DFT results

Formula, Space group, System, lab value, Functional, Remark, Result
LiScSTe, #156, -, -, mBEEF, doubtful: the cell isn't fully relaxed, average electron effective mass 1.36 m0
CaTlSbBr₂Cl₄, #5, +3% axial strain along [001] at fixed cross-section, -, DFT (PBEsol), without LO-TO splitting, highest-frequency Γ mode without LO–TO splitting 233 1/cm
BaAgGaSn₂, #119, -, -, DFT (PBEsol), without LO-TO splitting, highest-frequency Γ mode without LO–TO splitting 165 1/cm
La₂AgIn₃, #156, -, -, DFT (PBEsol), doubtful, c-axis Drude plasma frequency 0.943 eV; product of resistivity and electron mean free path along the c direction 198.0 10⁻¹⁶ Ω m²
MnSnF6, P-1, -, "MnSnF6 (LiSbF6 type, R-3): density 3.99 g/cm³ (from X-ray cell)", DFT (PBEsol), -, unit-cell parameter a 5.507 Å; unit cell dimension b 5.510 Å; c-axis length 5.671 Å; density 3.869 g/cc; nearest-neighbor distance averaged over all atoms 2.001 Å
Pb2CdS3, P-3m1, -, -, DFT-LDA, -, ΘD (elastic) 236.0 K
Nb₃Mn₂Pd, #123, -, -, BLYP, -, density of electronic states g(E) within roughly 0.4 eV on either side of the Fermi level 0.731 states/eV per atom
La₂InCu, #225, with the lattice vectors of La₂AgCu, -, HSE06 hybrid DFT, -, density of electronic states g(E) within roughly 0.2 eV on either side of the Fermi level 0.760 states/eV per atom; mean magnitude of the group velocity on the Fermi surface 2.876 10⁵ m/s
RbFeSe₂, #15, "(010)-plane biaxial strain: +1.6%, cell clamped out of plane", "unstrained RbFeSe2 (C2/c): ordered moment 2.66 μB (for Fe, moment perpendicular to chain)", r2SCAN+rVV10, -, maximum site-projected spin moment 3.515 Bohr magnetons
CdZn4Se4Te, Cm, -, -, r2SCAN meta-GGA, -, average electron effective mass 0.11 m0
MgScCuZn, F-43m, -, -, vdW-DF3-opt1, -, enthalpy of formation -0.29 eV/atom
Pb₂CdO₂Cl₂, #12, -, -, optPBE-vdW, -, enthalpy of formation -1.39 eV/atom
RhNi₂Al₃, #123, -, -, PET-OMat-S (machine-learned potential), -, lowest q = 0 optical phonon frequency ν_opt (minus sign if imaginary) 122.8 1/cm
FePd₃, #139, -, FePd3 (Pm-3m): formation enthalpy -63.99 kJ/mol (high-temperature direct synthesis calorimetry), HSE06 hybrid DFT, -, enthalpy of formation -0.35 eV/atom
SrPb₄S₅, #71, -, -, DFT-LDA, -, enthalpy of formation -0.97 eV/atom
Ti₂Rh, #139, (100) in-plane biaxial strain of +0.5%, -, r2SCAN+D3(BJ)-ATM, -, volume 15.2 Å³/atom
Sc2SeTe, R-3m, -, -, HSE12, -, theoretical bandgap 0.00 eV
Sn₂PtTe₆, #164, -, -, rVV10, -, lowest q = 0 optical phonon frequency ν_opt (minus sign if imaginary) 22.90 1/cm
NbNiSi₂, #129, -, -, HSE06 hybrid DFT, -, volume 13.6 Å³/atom
CoB, #194, -, "CoB (Pnma): Debye temperature 696 K (calorimetric, low-temperature specific heat)", DFT (PBEsol), -, ΘD (elastic) 744.0 K
K3Ag3P2, R-3m, -, -, DFT (PBEsol), -, enthalpy of formation -0.32 eV/atom
Ba₄Hg₂BiAsSb₂, #6, -, -, r2SCAN meta-GGA, without LO-TO splitting, highest-frequency Γ mode without LO–TO splitting 157 1/cm
MgZrN₂, #166, (0001) in-plane biaxial strain of -2%, -, r2SCAN meta-GGA, -, volume 11.1 Å³/atom
HgZn₂SeTe₂, #44, uniaxial strain ∥ [010]: +0.5%, -, Stillinger-Weber (force field), -, "energy difference ΔE with respect to the unstrained lattice 0.121 meV per atom; uniaxial stress (+ tensile, − compressive) 0.277 GPa"